Calculated properties

ZrW2O8 (zirconium tungstate) (space group #5) by hybrid DFT (HSE06) → computed min. direct gap 3.96 eV; vs experimental value: ZrW2O8 (P213): band gap = 4.0 eV
CsRbZn8Sb2Te6O32 (space group P2) by hybrid DFT (HSE06) → computed min. direct gap 2.78 eV
Na2TiMoO6 (space group #5) by hybrid DFT (HSE06) → computed min. direct gap 4.18 eV
NbMo2O8F (space group Cc) by HSE06+D3 → computed min. direct gap 3.40 eV, computed band gap with SOC 3.36 eV, mass density 4.43 g/cm3, E_hull (compound itself excluded from the hull) 67 meV/atom